Crystal & Space group & Case & lab value & Method & Remark & Result \\
\hline
Sr₂NbO₄ & I4/mmm & - & - & MACE-MPA-0 (machine-learned potential) & - & bulk elastic modulus 118 GPa \\
AgNi₂Sn & P4/mmm & - & - & PBEsol & - & second-order elastic constant C13 146.8 GPa; second-order elastic constant C33 176.3 GPa; second-order elastic constant C44 84.86 GPa; Drude plasma energy ħω_p averaged over directions 4.625 eV; ħω_p,ab 4.550 eV; Drude plasma energy ħω_p along the c axis 4.770 eV \\
Ru2RhAg & Pmmm & - & - & PBEsol & - & shear sound speed (polycrystalline) 3.136 km/s; Debye temperature ΘD from the average sound velocity 429.7 K \\
AlB₂N₃ & Cm & P = 12 GPa & - & rev-vdW-DF2 & - & atomic volume 8.2 Å3/atom \\
Z phase (NbCrN) & - & +2% uniaxial strain parallel to [001] & unstrained NbCrN (P4/nmm): volume = 11.36 Å³/atom (diffraction) & r²SCAN & - & atomic volume 11.3 Å3/atom \\
InGaTeS₂ & Cmc2₁ & - & - & r²SCAN+D3(BJ)+SOC & doubtful & directionally averaged hole effective mass (harmonic mean) 0.613 mₑ \\
CdZn₃O₄ & P4̄m2 & - & - & BLYP & - & atomic volume 13.8 Å3/atom \\
In2AlGaNAs3 & Cm & - & - & HSE06 & - & lowest optical phonon frequency at Γ (imaginary shown as negative) 72.38 cm-1 \\
Rb₂NaRhI₄Br₂ & C2/m & P = 1 GPa & - & r²SCAN & without LO-TO splitting & highest Γ-point phonon frequency 249 cm-1 \\
Hf₂SnSSe₅ & P3m1 & - & - & HSE06+D3(BJ) & without LO-TO splitting & highest Γ-point phonon frequency 314 cm-1 \\
SrMgZnAl & F4̄3m & P = 1.5 GPa & - & WC & - & electronic DOS in a window of about ±0.2 eV centered on the Fermi energy 0.334 states/eV per atom; Fermi-surface average of vF 8.567 10⁵ m/s \\
CoRh₂In & Fm3̄m & - & - & PBEsol & - & bulk elastic modulus 201 GPa \\
Hf₂Pb & Cmcm & - & - & MACE-MPA-0 (machine-learned potential) & without LO-TO splitting & highest Γ-point phonon frequency 125 cm-1 \\
In₃GaAl₂N₆ & P3m1 & -2.4% isotropic strain within the (0001) plane & - & PBEsol & - & atomic volume 12.6 Å3/atom \\
LaAu₂ZnGe₂ & P3̄m1 & - & - & r²SCAN & - & atomic volume 20.0 Å3/atom \\
V₂IrC & R3m & - & - & MS2 & - & electronic DOS in a window of about ±0.2 eV centered on the Fermi energy 0.464 states/eV per atom; Fermi-surface average of vF 3.247 10⁵ m/s \\